DFT results

* PbCl2 (P63mc): GW (G₀W₀@PBE) calculated minimum direct energy gap 4.837 eV [experimental value: PbCl2 (orthorhombic, Pnma): band gap = 4.88 eV (298 K)]
* Cd3SeTe2 (I-4m2): HSE06 hybrid DFT calculated minimum direct energy gap 1.212 eV
* ordered K1.5Li0.5CrO4 (P-3m1): HSE06 hybrid DFT calculated minimum direct energy gap 4.343 eV
* ordered W0.5Mo0.5O3 (P4mm): HSE06@PBE calculated minimum direct energy gap 1.804 eV
* Li2CdSiO4 (C2221): SCAN calculated minimum direct energy gap 3.294 eV
* GaP (R-3m): GW (G₀W₀@PBEsol) calculated minimum direct energy gap 1.735 eV [experimental value: GaP (F-43m): smallest direct gap = 2.76 eV (E0 transition)]
* Ti2CO2 (I-4m2), +2% uniaxial strain along [100]: HSE06 hybrid DFT calculated minimum direct energy gap 1.834 eV
* Y3GaO6 (Cmc21), -0.5% uniaxial strain along [001]: PBE0@PBE calculated minimum direct energy gap 6.365 eV [experimental value: unstrained Y3GaO6 (Cmc21): band gap = 5.49 eV (powder, UV-visible absorption)]
* Cd3STe2 (P3m1): DFT (PBEsol) (remark: doubtful: the gap is so narrow that the bands may be crossed or inverted) calculated minimum direct energy gap 0.114 eV
* Tl6NbAsSe8 (P-43m), -2% biaxial strain in the (001) plane: HSE06@PBE calculated minimum direct energy gap 1.597 eV
* SnSi2Ge3 (Imm2), -3% uniaxial strain along [010]: DFT-LDA (remark: doubtful: the gap is so narrow that the bands may be crossed or inverted) calculated minimum direct energy gap 0.471 eV
* ordered ZnS0.2Se0.6Te0.2 (Imm2), +3% biaxial strain in the (001) plane, other dimensions held: DFT (PBEsol) calculated minimum direct energy gap 0.876 eV
* ZnSiN2 (R3m), +0.8% biaxial strain in the (0001) plane: HSE06@PBE calculated minimum direct energy gap 2.110 eV
* ordered LiTa0.5Nb0.5O3 (R3), +2.4% biaxial strain in the (0001) plane, other dimensions held: LAK calculated minimum direct energy gap 4.075 eV
* ordered Na1.5Li1.5Sb (P3m1): DFT-LDA calculated minimum direct energy gap 0.814 eV
* ScCu2AlO4 (P-3m1): DFT (PBE) calculated minimum direct energy gap 2.309 eV